DFT results

Q: What does GGA-PBE give for hexagonal CdSe (remark: without LO-TO splitting)?
A: The highest zone-center phonon frequency is 173 cm⁻¹.

Task: estimate the PET-OMAD-S (machine-learned potential) result for ferroelectric LiNbO3 (space group R3c, rhombohedral) (-1.5% axial strain in the [11-20] direction) (remark: without LO-TO splitting).
Answer: highest zone-center phonon frequency 866 cm⁻¹
Experiment gives unstrained LiNbO3 (R-3) a highest zone-centre phonon of 738 cm⁻¹ (powder, Raman scattering).

Q: What does RPBE give for rutile SnO2 (space group P42/mnm) (remark: without LO-TO splitting)?
A: The highest zone-center phonon frequency is 675 cm⁻¹.
Experiment gives it a highest zone-centre phonon of 781 cm⁻¹ (Raman).

Task: estimate the GGA-PBE result for ordered Ge0.75Sn0.25 (space group P-3m1, trigonal) (biaxial ε∥ = -0.8%, (0001) plane) (remark: without LO-TO splitting).
Answer: highest zone-center phonon frequency 262 cm⁻¹

Q: What does GGA-PBEsol give for HfTaSi2 (space group P4/mmm) (remark: without LO-TO splitting)?
A: The highest zone-center phonon frequency is 394 cm⁻¹.

Task: estimate the PET-OMAD-S (machine-learned potential) result for PbGeCSi (space group P3m1, trigonal) (remark: without LO-TO splitting).
Answer: highest zone-center phonon frequency 733 cm⁻¹

Q: What does PET-OMat-S (machine-learned potential) give for HfTi4V2N7 (space group R3m, rhombohedral) (remark: without LO-TO splitting)?
A: The highest zone-center phonon frequency is 583 cm⁻¹.

Task: estimate the revPBE result for wurtzite CdTe (space group P6_3mc, hexagonal) (biaxial ε∥ = +1%, (0001) plane) (remark: without LO-TO splitting).
Answer: highest zone-center phonon frequency 132 cm⁻¹
Measurements on unstrained CdTe (F-43m) find a highest zone-centre phonon of 141 cm⁻¹ (Raman scattering).

Q: What does GGA-PBE give for HfMoN2 (space group P-6m2) (at 12 GPa) (remark: without LO-TO splitting)?
A: The highest zone-center phonon frequency is 571 cm⁻¹.

Task: estimate the GGA-PBEsol result for ThOS (space group P4/nmm) (remark: without LO-TO splitting).
Answer: highest zone-center phonon frequency 479 cm⁻¹

Task: estimate the GGA-PBEsol result for TaNbCN (space group Pmm2, orthorhombic) (remark: without LO-TO splitting).
Answer: highest zone-center phonon frequency 635 cm⁻¹

Q: What does GGA-PBE give for InAl2Sb3 (space group P3m1, trigonal) (remark: without LO-TO splitting)?
A: The highest zone-center phonon frequency is 308 cm⁻¹.

Q: What does GGA-PBEsol give for W2MoSi6 (space group C222, orthorhombic) (biaxial ε∥ = -1%, (010) plane) (remark: without LO-TO splitting)?
A: The highest zone-center phonon frequency is 436 cm⁻¹.

Task: estimate the MACE-MPA-0 (machine-learned potential) result for La3ScO4Cl4 (space group I4mm, tetragonal) (remark: without LO-TO splitting).
Answer: highest zone-center phonon frequency 562 cm⁻¹

Q: What does PBE+D3(BJ) give for ordered InSe0.5S0.5 (space group Pm, monoclinic) (-2% axial strain in the [100] direction) (remark: without LO-TO splitting)?
A: The highest zone-center phonon frequency is 286 cm⁻¹.

Q: What does PET-MAD-S 1.6 (machine-learned potential) give for ordered Sn0.5Ge0.25Si0.25 (space group Pmm2, orthorhombic) (remark: without LO-TO splitting)?
A: The highest zone-center phonon frequency is 338 cm⁻¹.